Computed values

According to r2SCAN, Na2GeMoN4 (I-4) has a minimum optical phonon frequency ω_min at the Γ point (imaginary modes negative) of 128.7 1/cm.
According to GFN1-xTB (tight binding), InGa2P3 (I-4m2) (at 4 GPa) (remark: without LO-TO splitting) has a maximum zone-center phonon frequency (no LO-TO splitting) of 376 1/cm.
At the HSE06 level, GaTa2C MAX phase (P6_3/mmc) (ε = +2.4% along [1-100], all other strain components zero) (remark: without LO-TO splitting) shows a maximum zone-center phonon frequency (no LO-TO splitting) of 688 1/cm.
At the HSE12 level, aluminum nitride (R3m) shows a calculated E_g (direct) of 6.015 eV. When AlN (F-43m) is measured, the smallest direct gap is 5.93 eV (film, spectroscopic ellipsometry).
According to HSE03, Sn6SiS4O4 (F-43m) has a calculated VBM–CBM gap of 0.45 eV.
At the rVV10 level, ZrMo3S5Te3 (P3m1) (remark: without LO-TO splitting) shows a maximum zone-center phonon frequency (no LO-TO splitting) of 406 1/cm.
At the r2SCAN level, ScCu2GaO4 (scandium copper gallium oxide) (P-3m1) (remark: doubtful) shows a c-axis lattice thermal conductivity at 300 K of 23.98 W/mK.
According to MACE-MPA-0+D3(BJ) (machine-learned potential), ordered GaSe0.25S0.75 (Cm) has a minimum optical phonon frequency ω_min at the Γ point (imaginary modes negative) of 64.87 1/cm.